Simulation summary

Task: estimate the r2SCAN result for Ag3SCl (R3).
Answer: mean electron mass 0.25 m_e

Task: estimate the RPBE result for hexagonal La2O2S (+1.5% equibiaxial strain in (0001)).
Answer: energy relative to the unstrained cell 4.179 meV/atom and mean in-plane stress, positive in tension 2.134 GPa

Q: What does GFN1-xTB (tight binding) give for wurtzite InP (P63mc) (+1% biaxial strain in the (0001) plane)?
A: The energy relative to the unstrained cell is 2.068 meV/atom and the mean in-plane stress, positive in tension is 1.227 GPa.

Task: estimate the WC result for AlGaB2P4 (P-42m, no. 111) (remark: without LO-TO splitting).
Answer: top optical phonon 668 cm-1

Task: estimate the LDA result for Ag3In3Sn2 (Pmm2, no. 25) (P = 1 GPa).
Answer: volume 21.4 Å³/atom

Q: What does rVV10 give for Ge4SSe2Te (Pm, no. 6) (+2.25% equibiaxial strain in (001))?
A: The energy relative to the unstrained cell is 5.876 meV/atom and the mean in-plane stress, positive in tension is 1.535 GPa.

Q: What does PBE give for AlGaPSb (Pm, no. 6)?
A: The mean electron mass is 0.15 m_e.

Task: estimate the PBEsol result for tetragonal NaNbO3 (P4/mbm, no. 127).
Answer: lattice constant a 5.477 Å, lattice constant c 3.953 Å, density 4.590 g/cm³, mean distance to the nearest neighbour 2.082 Å, shortest distance from Nb to its first shell of neighbours 1.977 Å and longest distance from Nb to its first shell of neighbours 1.977 Å
Experiment gives NaNbO3 (P4/mbm) a = 5.564, c = 3.943 Å (phase II, tetragonal, 873 K). Experiment gives NaNbO3 (natroniobite) a density of 4.4 g/cm³ (natural mineral).

Task: estimate the PBE result for Pd6GeSi2 (P-62m, no. 189) (remark: doubtful: it includes the strain energy of another functional's geometry).
Answer: energy of formation -0.56 eV/atom

Task: estimate the LDA result for ordered Ge0.1Si0.9 (R3m, no. 160) (+3% equibiaxial strain in (0001), other strain components zero).
Answer: calculated band gap 0.35 eV

Q: What does revPBE give for LiBiO3 (R-3, no. 148)?
A: The elastic Debye temperature is 248.5 K.

Q: What does revPBE give for VAlO3 (R32, no. 155) (uniaxially strained by +1% along [11-20])?
A: The density of states within about 0.2 eV of the Fermi level is 0.502 states/eV per atom, the spin polarisation near the Fermi level is 100 % and the largest spin moment on one atom is 1.820 μB.

Task: estimate the PBE result for InAl2 (I4/mmm, no. 139).
Answer: density 4.631 g/cm³, mean distance to the nearest neighbour 2.913 Å, lattice constant a 3.104 Å, lattice constant c 12.56 Å and mean distance from the In site to its 12 nearest neighbours 3.134 Å

Task: estimate the PET-OMat-S (machine-learned potential) result for Li2Be2CTe (P4mm, no. 99) (P = 15 GPa).
Answer: volume 10.9 Å³/atom

Q: What does PBEsol give for InAl5As6 (P3m1, no. 156) (shear strain of +2.4% between the [1-100] and [11-20] directions)?
A: The hole mass (harmonic mean over directions) is 0.239 m_e, the energy relative to the unstrained cell is 1.718 meV/atom and the shear stress is 0.965 GPa.

Task: estimate the MACE-MPA-0 (machine-learned potential) result for Mg4VN4 (P-43m, no. 215) (+1.2% equibiaxial strain in (001)).
Answer: volume 12.5 Å³/atom

Task: estimate the LDA result for ordered Pd2Ge0.75Si0.25 (Pmm2, no. 25).
Answer: calculated band gap 0.00 eV

Task: estimate the LDA result for epsilon-CoSi (remark: without LO-TO splitting).
Answer: top optical phonon 450 cm-1
As measured, it has a highest zone-centre phonon of 420 cm⁻¹ (single crystal, infrared reflectivity).

Q: What does CHGNet 0.3.0 (machine-learned potential) give for CaSnO3 (R3m, no. 160) (P = 16 GPa)?
A: The volume is 12.4 Å³/atom.
Experiment gives CaSnO3 (Pm-3m) at ambient pressure a volume of 10.97 Å³/atom (diffraction).

Task: estimate the PBE+D3(BJ) result for TaSTe (R3m, no. 160).
Answer: volume 21.9 Å³/atom

Task: estimate the LDA result for HfNbN2 (P-6m2).
Answer: density of states within about 0.2 eV of the Fermi level 0.333 states/eV per atom and mean Fermi velocity 4.755 10⁵ m/s

Task: estimate the MACE-MPA-0 (machine-learned potential) result for InAu3O2 (Pmma, no. 51) (remark: doubtful: it relaxed to a cell whose proportions differ from the given one's by over 8%).
Answer: volume 19.1 Å³/atom

Task: estimate the PBE result for ordered W0.4Mo0.6 (C2/m, no. 12) (uniaxially strained by +2% along [001]).
Answer: volume 16.0 Å³/atom

Q: What does PET-OMAD-S+D3(BJ) (machine-learned potential) give for InGaSe2 (P-3m1) (+2.4% biaxial strain in the (0001) plane, other dimensions held) (remark: without LO-TO splitting)?
A: The top optical phonon is 257 cm-1.

Q: What does PBEsol give for ordered Hg0.5Cd0.5Se (P3m1, no. 156)?
A: The density is 6.823 g/cm³, the mean distance to the nearest neighbour is 2.647 Å, the lattice constant a is 4.329 Å, the lattice constant c is 7.062 Å and the mean distance from the Cd site to its 4 nearest neighbours is 2.643 Å.

Task: estimate the PBEsol result for hcp Co.
Answer: volume 10.3 Å³/atom
When it is measured, the volume is 11.08 Å³/atom (diffraction).

Task: estimate the HSEsol result for PbCaTi2O6 (Cmcm, no. 63).
Answer: calculated band gap 2.21 eV

Q: What does MACE-MPA-0 (machine-learned potential) give for ordered PtSi0.25Ge0.75 (Pm, no. 6) (-1% equibiaxial strain in (010))?
A: The volume is 16.3 Å³/atom.

Task: estimate the PBE result for SrCaPt3O8 (R3m, no. 160).
Answer: volume 14.1 Å³/atom

Q: What does PBEsol give for Sc2GaAlS6 (R3, no. 146)?
A: The mean electron mass is 1.06 m_e.

Q: What does MACE-MPA-0 (machine-learned potential) give for orthorhombic LaScO3 (+2.4% equibiaxial strain in (001), other strain components zero)?
A: The energy relative to the unstrained cell is 15.69 meV/atom and the mean in-plane stress, positive in tension is 7.368 GPa.

Q: What does PBE give for ZrTi2MoN4 (R3m) (at 1.5 GPa)?
A: The lattice constant a is 3.075 Å, the lattice constant c is 30.18 Å, the density is 6.831 g/cm³, the mean distance to the nearest neighbour is 2.155 Å, the shortest distance from Ti to its first shell of neighbours is 2.115 Å and the longest distance from Ti to its first shell of neighbours is 2.160 Å.